DFT results

Task: estimate the DFT (PBEsol) result for TlAsF<sub>4</sub> (space group C2).
Answer: volume 18.9 Å³/atom

Q: What does HISS give for Ca<sub>10</sub>CuAg (space group I4/mmm) (ε<sub>biax</sub> = +2.4% in the (110) plane)?
A: The volume is 39.5 Å³/atom.

Q: What does Stillinger-Weber (force field) give for CdZn<sub>3</sub>Te<sub>4</sub> (space group P-4m2) (ε<sub>biax</sub> = +1.6% in the (001) plane)?
A: The volume is 30.1 Å³/atom.

Task: estimate the DFT (r2SCAN) result for stannite Cu2CdSiTe4 (space group I-42m) (-2% uniaxial strain along [100]).
Answer: volume 27.9 Å³/atom

Task: estimate the DFT (PBEsol) result for hexagonal zinc monoselenide (ε<sub>biax</sub> = -3% in the (10-10) plane).
Answer: volume 21.7 Å³/atom
In experiments on unstrained ZnSe (P63mc), the volume is 22.39 Å³/atom (diffraction).

Q: What does DFT (PBEsol) give for YRh2B2C (space group I4/mmm)?
A: The volume is 12.0 Å³/atom.

Task: estimate the SOGGA result for Si<sub>2</sub>Al (space group P4/mmm).
Answer: volume 15.1 Å³/atom

Q: What does DFT (r2SCAN) give for LiY4Zn2Al (space group R-3m)?
A: The volume is 23.6 Å³/atom.